Calculated properties

| compound | space group | case | experimental value | theory | calculated band gap [eV] |
|---|---|---|---|---|---|
| SrB6 | Pm-3m | (110) surface, 5.9 Å film | bulk SrB6 (cubic hexaboride (CaB6 type), Pm-3m): band gap = 1.0 eV (20 K, ARPES) | SCAN | 0.00 |